We ran PET-OMat-S (machine-learned potential) on Cs2 O7 U2 in C2/m, No. 12 and found that its average volume per atom is 20.6 A^3/atom. We ran MACE-MPA-0 (machine-learned potential) on Al2 Cu1 Ir2 Mn1 Zr2 in Fmm2, No. 42 (+1.5% biaxial strain in the (100) plane) and found that its average volume per atom is 15.8 A^3/atom. We ran PET-MAD-S 1.6 (machine-learned potential) on ordered SnSe0.25S0.75 in Pm, No. 6 and found that its average volume per atom is 25.8 A^3/atom. We ran PET-OMAD-S (machine-learned potential) on Ca1 O4 Sc2 in Pnma, No. 62 (+4.5% uniaxial strain along [010]) and found that its average volume per atom is 11.8 A^3/atom. Experimentally, unstrained Ca1 O4 Sc2 (Pnma) has a volume of 12.20 Å³/atom (diffraction). When Cl6 Ti1 Zn1 in R-3, No. 148 is calculated with PET-MAD-S 1.6 (machine-learned potential), the average volume per atom is 21.9 A^3/atom. We ran r2SCAN+D3(BJ) on C7H5Br2NO2 in P-1, No. 2 (+3% uniaxial strain along [001]) and found that its average volume per atom is 12.1 A^3/atom. As measured, unstrained C7H5Br2NO2 (P-1) has a volume of 12.35 Å³/atom (293 K, diffraction). We ran DFT (r2SCAN) on Li7 Rh1 in Fm-3m, No. 225 and found that its average volume per atom is 15.8 A^3/atom. When Pt2 S3 Se3 Sn1 in P3m1, No. 156 (-2.4% biaxial strain in the (0001) plane) is calculated with PET-OMat-S+D3(BJ) (machine-learned potential) (remark: doubtful: it relaxed to a cell whose proportions differ from the given one's by over 8%), the average volume per atom is 19.8 A^3/atom. We ran DFT (PBEsol) on Al2 S3 in I41md, No. 109 and found that its average volume per atom is 23.6 A^3/atom. When U2TlSe6 in Immm (+1.2% biaxial strain in the (001) plane) is calculated with CHGNet 0.3.0 (machine-learned potential) (remark: doubtful: it relaxed to a cell whose proportions differ from the given one's by over 8%), the average volume per atom is 27.7 A^3/atom. Experimentally, unstrained U2TlSe6 (Immm) has a volume of 26.97 Å³/atom (100 K, diffraction). When Ba2 Br2 Mg1 S2 in I4/mmm, No. 139 (+2.4% biaxial strain in the (001) plane) is calculated with r2SCAN+D4, the average volume per atom is 30.0 A^3/atom. We ran DFT (r2SCAN) on C4 Si1 Ta2 Ti1 in P3m1, No. 156 (P3m1 order with 40% unlike pairs) and found that its average volume per atom is 12.9 A^3/atom. When Mg1 Nb1 Ni2 in Fm-3m, No. 225 is calculated with PET-OMat-S (machine-learned potential), the average volume per atom is 14.2 A^3/atom. When Co1 Pd7 in Fm-3m, No. 225 is calculated with DFT (PBEsol), the average volume per atom is 14.2 A^3/atom. We ran DFT (r2SCAN) on La1 Mo1 N3 in Ama2, No. 40 and found that its average volume per atom is 16.3 A^3/atom. When As1 F3 Ge3 O4 in R3, No. 146 is calculated with DFT (r2SCAN), the average volume per atom is 16.9 A^3/atom. When SbAlPAs in I41md is calculated with DFT (r2SCAN), the average volume per atom is 20.3 A^3/atom. When ordered Cd0.8Zn0.2Se in I-4, No. 82 (-1.2% biaxial strain in the (001) plane) is calculated with DFT (PBEsol), the average volume per atom is 26.7 A^3/atom. We ran DFT-LDA on HfO3 in Cmcm (+1% biaxial strain in the (010) plane) and found that its average volume per atom is 11.4 A^3/atom. When Fe5 Ni2 Pt1 in I4/mmm, No. 139 is calculated with DFT (PBEsol), the average volume per atom is 11.6 A^3/atom. When Cu2 Se1 in P-3m1, No. 164 is calculated with DFT (r2SCAN), the average volume per atom is 15.6 A^3/atom. When Cu2 Se1 (F-43m) is measured, the volume is 16.60 Å³/atom (diffraction). When S3 Ti2 in R-3, No. 148 is calculated with DFT (r2SCAN), the average volume per atom is 17.7 A^3/atom. We ran PET-OMat-S+D3(BJ) (machine-learned potential) on Ag3PSe4 in Pmn21 (-1.5% biaxial strain in the (001) plane) and found that its average volume per atom is 23.2 A^3/atom. We ran DFT (r2SCAN) on B2 IrAl in Pm-3m, No. 221 (+0.75% uniaxial strain along [001]) and found that its average volume per atom is 13.5 A^3/atom.